Computed values

| Formula | Space group | Method | Result | measured |
|---|---|---|---|---|
| Cd2SiO4 | Fddd | HSE06 | computed least direct gap 3.36 eV | - |
| Ba4Co2O3(PO4)2 | R-3m | r²SCAN+U | computed least direct gap 3.15 eV | - |
| SbI3 | P63/mmc | HSE06+D3 | computed least direct gap 2.52 eV; density 4.73 g/cm³; energy above competing phases 170 meV/atom | SbI3 (R-3): band gap = 2.2 eV, density = 4.85 g/cm³ (299 K) |
| LaYNb₂O₈ | C2, No. 5 | r2SCAN | computed least direct gap 4.31 eV | - |
| La₂BiH₃ | P-3m1, No. 164 | r2SCAN | computed least direct gap 1.35 eV | - |
| Na₂CdO₂ | C2/c, No. 15 | HSE06 | computed least direct gap 2.35 eV; density 4.20 g/cm³; energy above competing phases 0 meV/atom | - |
| βII-Li₂CoSiO₄ | - | r²SCAN+U | computed least direct gap 3.87 eV | - |
| FeSnSe₂ | P-3m1, No. 164 | PBE | computed least direct gap 0.17 eV | - |
| Ag2S3O10 | C2 | HSE06 | computed least direct gap 5.09 eV | - |
| CaMg₂Cu₃As₃ | R3m, No. 160 | HSE06 | computed least direct gap 0.49 eV; density 4.96 g/cm³; energy above competing phases 70 meV/atom | - |
| BaAl₂O(BO₃)₂ | R32, No. 155 | HSE06 | computed least direct gap 6.42 eV; density 3.02 g/cm³; energy above competing phases -2 meV/atom | optical gap = 6.19 eV |
| Pb₂AlTaO₆ | Fm-3m, No. 225 | HSE06 | computed least direct gap 3.76 eV | - |
| Zn₂SnS₄ | I-42m, No. 121 | HSE06 | computed least direct gap 2.80 eV | - |
| CoF₃ | C2/c, No. 15 | r2SCAN | computed least direct gap 1.13 eV | - |
| Tl2Cd2Te3 | Cmc21 | r2SCAN | computed least direct gap 0.70 eV | - |
| CsPSO₆ | P1, No. 1 | HSE06 | computed least direct gap 7.12 eV | - |
| RbMg₂Se₂Br | Imm2, No. 44 | r²SCANh | computed least direct gap 3.91 eV; density 3.37 g/cm³; energy above competing phases 85 meV/atom | - |
| In₂Po₂Te | Imm2, No. 44 | HSE06 | computed least direct gap 0.49 eV | - |
| cubic perovskite CsGeBr₃ | - | r²SCAN+rVV10 | computed least direct gap 0.55 eV | - |
| ordered ThSe₁.₅S₀.₅ | Pmn2₁, No. 31 | r²SCAN+rVV10 | computed least direct gap 0.80 eV | - |
| Rb3K3Se4Cl2 | P-62m | HSEsol | computed least direct gap 1.92 eV; density 2.96 g/cm³ | - |
| Rb₃CuAu₂S₃ | P2₁/m, No. 11 | r²SCAN+rVV10 | computed least direct gap 2.07 eV | - |
| Y₂CuO₄ | I4/mmm, No. 139 | r2SCAN | computed least direct gap 1.10 eV | - |
| As₂S₃IBr₂ | P1, No. 1 | r²SCAN+D4 | computed least direct gap 0.52 eV | - |